MoS8W3 (space group P-6m2, No. 187), uniaxial strain ∥ [0001]: +2.4%, transverse dimensions constant | B3LYP | calculated E_gap: 1.96 eV; vs observed: Mo0.25W0.75S2 (alloy, P63/mmc): band gap 2.27 eV (1 layer, 300 K, scanning tunnelling spectroscopy)
SSeSn2 (space group R-3m, No. 166) | LAK | mean atomic volume: 27.8 Å³/atom
ε-InSe (space group P-6m2, No. 187) | PET-MAD-S 1.6+D3(BJ) (machine-learned potential) | frequency of the lowest Γ-point optical mode (negative values denote imaginary frequencies): 18.42 cm-1
wurtzite AsGa (space group P63mc, No. 186), (10-10) plane strained biaxially by +1% | Tersoff (force field) (remark: without LO-TO splitting) | highest-frequency Γ mode without LO–TO splitting: 344 cm-1; vs observed: AsGa (P63mc): highest zone-centre phonon 267 cm⁻¹ (nanostructure, Raman scattering at room temperature)